Calculated properties

Formula & Space group & System & Functional & Remark & Atomic volume [Å^3/atom] & expt. \\
\hline
ZrWSe2Te2 & P2/m & - & rVV10 & - & 25.9 & - \\
Cu2HgGeSSe3 & Cm & - & DFT (r2SCAN) & - & 22.3 & - \\
Ca3 Cu2 P4 Zn2 & P$\bar{3}$m1 & -4.5% [0001] uniaxial strain & r2SCAN+rVV10 & - & 17.9 & unstrained Ca3 Cu2 P4 Zn2 (P-3m1): volume = 18.71 Å³/atom (diffraction) \\
CrRh & Pmma & - & DFT-LDA & - & 12.1 & - \\
full-Heusler VRu$_{2}$Si & - & at 7.5 GPa & hybrid DFT (HSE06) & not the ground state & 12.4 & - \\
rutile SnO2 & P42/mnm & - & rigid-ion Morse (force field) & - & 12.0 & volume = 11.91 Å³/atom (diffraction) \\
TiCu2Al & Fm-3m & - & r2SCAN+SOC & - & 13.4 & volume = 13.66 Å³/atom (diffraction) \\
Ir2CdAl & P4/mmm & - & hybrid DFT (HSE06) & - & 14.9 & - \\
Al1 Ca1 Sr2 & P4/mmm & - & r2SCAN+SOC & - & 39.9 & - \\
Al5P3Sb2 & R3m & -4.5% biaxial strain in the (10-10) plane & DFT (r2SCAN) & - & 22.5 & - \\
Ca2Pd3Si & R-3m & - & SevenNet-0 (machine-learned potential) & - & 18.6 & - \\
Zr3Ni & P4/mmm & - & EAM (force field) & - & 19.3 & - \\
In1 Mg1 Rh2 & R$\bar{3}$m & - & DFT (PBEsol) & - & 15.4 & - \\
Ca1 La2 Zn1 & P4/mmm & ε$_{biax}$ = -1.6% in the (100) plane & PBEsol+D3(BJ) & - & 28.2 & - \\
Ag4 Ca1 La1 & Imm2 & - & DFT (r2SCAN) & - & 23.8 & - \\
NaTbO2 & I41/amd & - & DFT (PBEsol) & - & 13.6 & - \\